First-principles data

Formula; Symmetry; System; Theory; Computed energy gap [eV]; expt.
SiGe2N4; R3m; -; PBEsol; 1.90; -
Nb2CN; Pmc21; at 4.5 GPa; PBEsol; 0.00; -
NiPdSi2; Pmc21; +2% uniaxial strain along [001]; PBE; 0.00; -
CuAu-ordered Ga2SbAs; -; -; HSE06; 0.69; GaAs0.5Sb0.5 (alloy, F-43m): band gap = 0.81 eV
BaSi; Cmcm; -; LAK; 0.00; -
WMoS4; P-6m2; +2% biaxial strain in the (0001) plane; GW (G₀W₀@PBE); 1.10; unstrained WMoS4 (alloy, P63/mmc): band gap = 1.4 eV (photoluminescence at ambient conditions)
AlGa5P6; Cm; -; TPSS; 1.72; -
Na2SeO; P-6m2; at 5 GPa; HSE06@PBE; 1.24; -